Simulation summary

crystal, space group, system, observed, theory, volume [Å³ per atom]
ZrTiNb4Mo6, C2/m, -, -, r2SCAN, 17
NiIr5, P-6m2, -, -, r2SCAN, 14
AgCuIn2Te4, I-42m, under biaxial strain of -2% in the (001) plane, -, r2SCAN, 32
AgCuTlInSe4, I-4, -, -, BEEF-vdW, 29
Cd2Zn2S3Se, Cmm2, uniaxially strained by +2.4% along [010], -, MACE-MPA-0 (machine-learned potential), 24
SrPtSn, P4/nmm, -, SrPtSn (Pnma): volume 23.97 Å³/atom (diffraction), SevenNet-l3i5 (machine-learned potential), 28
La3YO, Pm-3m, -, -, AM05, 27
CaTiPt2In, I-4m2, -, -, PET-MAD-S 1.6 (machine-learned potential), 21